revPBE0 gives BiCuSrSe3 in P2_1/m, #11 a calculated E_g (direct) of 2.235 eV.
HSE06 hybrid DFT gives Mg3ZnO4 in P4/mmm a calculated E_g (direct) of 5.373 eV.
GW (G0W0 from r2SCAN) gives CaAg2Cl4 in C2/m, #12 a calculated E_g (direct) of 4.535 eV.
r2SCAN meta-GGA gives In2Sr2O5 in P4/mmm, #123 a calculated E_g (direct) of 1.710 eV.
DD-r2SCANH predicts that In2SeCl4 in I4/mmm, #139 has a calculated E_g (direct) of 3.635 eV.
HSE06+D3 gives CdI2-type silicon(IV) sulfide (biaxial ε_∥ = -1.5%, (0001) plane) a calculated E_g (direct) of 2.973 eV, an elastic strain energy of 6.938 meV/atom and an average of the two in-plane principal stresses (tension taken as positive) of -4.131 GPa.
PBE0+SOC predicts that Zn3Mg2S2Te3 in R3m, #160 has a calculated E_g (direct) of 1.954 eV.
HSE06 hybrid DFT predicts that Ti2Pt2GeSi in R3m (-0.75% uniaxial strain along [0001]) has a calculated E_g (direct) of 2.038 eV.
DFT (PBEsol) gives Ca3Zn3S5Se in P3m1 a calculated E_g (direct) of 1.679 eV.
HSE06 hybrid DFT gives CsHO in Cmc21 a calculated E_g (direct) of 5.429 eV.
r2SCAN meta-GGA gives B4N2PAs in R3m, #160 (uniaxially strained by +1.6% along [11-20]) a calculated E_g (direct) of 0.658 eV.
HSE06 hybrid DFT gives scheelite-type scandium orthovanadate in I4_1/a, #88 (biaxial ε_∥ = +1.5%, (001) plane) a calculated E_g (direct) of 3.942 eV. Experiment gives unstrained ScVO4 (I41/amd) an optical gap of 3.49 eV (77 K, lowest band of the luminescence excitation spectrum).
SCAN+rVV10 gives GaInTe3 in Cmc2_1, #36 (uniaxially strained by +1.5% along [100]) a calculated E_g (direct) of 0.749 eV.
evGW@r2SCAN gives TaGaBa2O6 in Fm-3m, #225 a calculated E_g (direct) of 6.395 eV.
r2SCAN meta-GGA predicts that Al2AsSb in Pmn21 has a calculated E_g (direct) of 1.221 eV.
HSE06 hybrid DFT gives AgTeO in P1 (-1% biaxial strain in the (001) plane) a calculated E_g (direct) of 1.947 eV.